Simulation summary

compound; space group; system; method; remark; result; experimental value
Rh2Al2ZnO7; R3m; -; TASK; -; calculated difference between the minimum direct gap and the fundamental gap with the TASK functional 0.20 eV; -
D022 Ni3Mo; -; (112) surface; PET-MAD, on structures that it relaxed and DFT didn't; on (112), nearest to Mo; dissociative adsorption energy of N2 with fragments on neighboring sites, relaxed and evaluated with a machine-learned potential -0.56 eV; -
TlAlF6; R-3; -; r2SCAN+rVV10; -; calculated band gap 3.94 eV; -
CsNO2 (cesium nitrite); Cm; (10-1) surface; r2SCAN+rVV10; may be polar; surface formation energy 0.25 J/m2; -
AgEuP; P6_3/mmc; -; r2SCAN meta-GGA; -; enthalpy of formation -0.90 eV atom⁻¹; -
CsPd3Bi2; R-3m; -; r2SCAN+rVV10; -; magnetization M 0.00 μB/atom; -
Cu2RbSi; P6_3/mmc; -; r2SCAN+rVV10; -; "mass per unit volume 4.44 g/cm^3; decomposition energy ΔE_d (compound minus competing phases) 49 meV atom⁻¹; atomization energy per atom 3.52 eV atom⁻¹; density of states at the Fermi energy 0.46 per eV per atom"; -
Mg4Rh7P6; Im-3m; -; r2SCAN meta-GGA; -; volume per atom 14.2 Å³/atom; volume = 14.18 Å³/atom (diffraction)
HfCuSiAs; P4/nmm; -; r2SCAN meta-GGA; -; enthalpy of formation -0.59 eV atom⁻¹; -
Sn2CoLa; Cmcm; (130) surface, NSP calculation; r2SCAN+rVV10; perhaps lowered by a distortion; surface formation energy 1.33 J/m2; -
Ca in Al24Ga12N36; -; -; VASP (HSE06 on PBE+U geometries); -; "defect level above the VBM 1.085 eV; log₁₀ of the hole capture coefficient C_p -7.81 cm³/s; E_em 3.04 eV; radiative capture coefficient for electrons 0.159 10⁻¹³ cm³/s"; -
PbMgF6; R-3; (01-12) surface; HSE06, with the vacuum from r2SCAN+rVV10; -; "ionisation energy calculated with HSE06 12.30 eV; HSE06 electron affinity of the most stable surface 6.87 eV"; -